When the zirconium nitride ZrN (space group P-6m2) is calculated with PBE, the atomic volume is 12.4 Å3/atom. As measured, ZrN (Fm-3m) has a volume of 11.99 Å³/atom (diffraction).